First-principles data

Task: estimate the PET-OMat-S (machine-learned potential) result for CoCuSnBi (P3m1).
Answer: min. optical phonon freq. at Γ (imag. as negative) 106.2 cm-1

Task: estimate the DFT-PBE result for ordered Ge0.75Sn0.25 (R3m, no. 160).
Answer: volume 27.0 A^3/atom

Task: estimate the DFT (LDA) result for Fe2CoPt (P2/m, no. 10) (using the Fe2CoNi cell parameters).
Answer: calculated electronic band gap 0.00 eV

Q: What does DFT-PBEsol give for ordered Sn0.25Si0.75O2 (P2/m, no. 10) (uniaxial strain ∥ [001]: +1.5%)?
A: The calculated electronic band gap is 2.91 eV.

Task: estimate the DFT-PBEsol result for Sc3BBi (Pm-3m, no. 221) (remark: without LO-TO splitting).
Answer: top zone-centre optical mode 517 cm-1

When unstrained LiOH (P4/nmm) is measured, the highest zone-centre phonon is 3678 cm⁻¹ (powder, infrared absorption).
Q: What does DFT (r2SCAN) give for LiOH (R3m) (-3% uniaxial strain along [0001]) (remark: without LO-TO splitting)?
A: The top zone-centre optical mode is 3717 cm-1.

Task: estimate the rev-vdW-DF2 result for Cs4TlF5 (C2/m, no. 12) (remark: doubtful).
Answer: electron band mass 1.09 m_0

Task: estimate the DFT-PBE result for ordered HgS0.25Se0.25Te0.5 (P3m1, no. 156) (uniaxial strain ∥ [0001]: +1.6%).
Answer: volume 33.1 A^3/atom

Task: estimate the DFT (r2SCAN) result for LaGa2N3 (P-3m1, no. 164).
Answer: C11 233.4 GPa, C12 139.8 GPa, C13 99.51 GPa, C33 370.5 GPa and C44 57.36 GPa

As measured, unstrained Cs3Sb2Br9 (P-3m1) has a volume of 37.80 Å³/atom (diffraction).
Q: What does MACE-MPA-0+D3(BJ) (machine-learned potential) give for trigonal cesium antimony bromide (uniaxial strain ∥ [1-100]: +2%)?
A: The volume is 38.3 A^3/atom.

Q: What does DFT-PBEsol give for Sr2Ti2O5Te (I422, no. 97) (external pressure of 2 GPa)?
A: The lattice parameter a is 5.636 angstrom, the c lattice constant is 9.171 angstrom, the D_calc is 5.456 g/cm^3, the mean nearest-neighbour distance is 2.232 angstrom and the average distance from the Ti site to its 5 nearest neighbors is 2.017 angstrom.

Q: What does DFT (LDA) give for ordered ScIn0.5Al0.5O3 (R3, no. 146) (remark: doubtful)?
A: The m_h* (harmonic average over directions) is 1.734 m_0.